Task: estimate the PET-MAD-S 1.6 (machine-learned potential) result for tetragonal TaNb2W4Al intermetallic (P4/mmm) (+2.4% isotropic strain within the (110) plane).
Answer: volume 16.9 Å³/atom

Q: What does GGA-PBE give for orthorhombic cobalt phosphide (CoP4) (Immm) (at 6 GPa)?
A: The volume is 13.8 Å³/atom.

Q: What does GGA-PBE give for LuNi2B2C (I4/mmm)?
A: The volume is 10.6 Å³/atom.

Q: What does MACE-MPA-0 (machine-learned potential) give for Ni3Cu3Sn2 (R-3m) (at 16 GPa)?
A: The volume is 12.4 Å³/atom.

Q: What does GGA-PBEsol give for hexagonal potassium tin arsenide (KSnAs) (P63mc)?
A: The volume is 31.0 Å³/atom.
Measurements on it find a volume of 31.13 Å³/atom (diffraction).

Q: What does GGA-PBE give for trigonal titanium tantalum aluminum carbide (Ti3Ta3Al2C4) (P3m1)?
A: The volume is 13.0 Å³/atom.

Q: What does GGA-PBE give for tetragonal lanthanum lutetium aluminum oxide (LaLuAl2O6) (P4/mmm)?
A: The volume is 10.6 Å³/atom.

Q: What does PBEsol+D3(BJ)-ATM give for hexagonal molybdenum tantalum sulfide (Mo3TaS8) (P-6m2)?
A: The volume is 16.8 Å³/atom.

Q: What does PBE+D3(BJ) give for CdI2-type SiS2?
A: The volume is 17.7 Å³/atom.
As measured, SiS2 (I-42d) has a volume of 21.34 Å³/atom (diffraction).

Task: estimate the DFT-LDA result for tetragonal ordered In0.5Al0.5Sb (P-4m2) (-0.75% isotropic strain within the (001) plane).
Answer: volume 30.9 Å³/atom

Task: estimate the PET-OMAD-S (machine-learned potential) result for monoclinic Al8O8TeSe3 (C2/m) (at 5 GPa).
Answer: volume 14.8 Å³/atom

Task: estimate the PET-MAD-S 1.6 (machine-learned potential) result for trigonal cobalt iridium silicide (CoIr2Si6) (P-3m1) (-1% axial strain in the [1-100] direction).
Answer: volume 14.4 Å³/atom

Q: What does GGA-PBE give for Cu2ZnGeTe4 (I-42m) (-1% biaxial strain in the (100) plane)?
A: The volume is 27.9 Å³/atom.

Task: estimate the r²SCAN+D3(BJ) result for hexagonal molybdenum hafnium sulfide (Mo3HfS8) (P-6m2).
Answer: volume 18.8 Å³/atom

Task: estimate the GGA-PBEsol result for rhombohedral ordered Sn0.125Ge0.75Si0.125 (R3m) (-1% isotropic strain within the (11-20) plane).
Answer: volume 23.5 Å³/atom

Q: What does PET-OMAD-S (machine-learned potential) give for LaTiSi2 (Pmn21)?
A: The volume is 19.0 Å³/atom.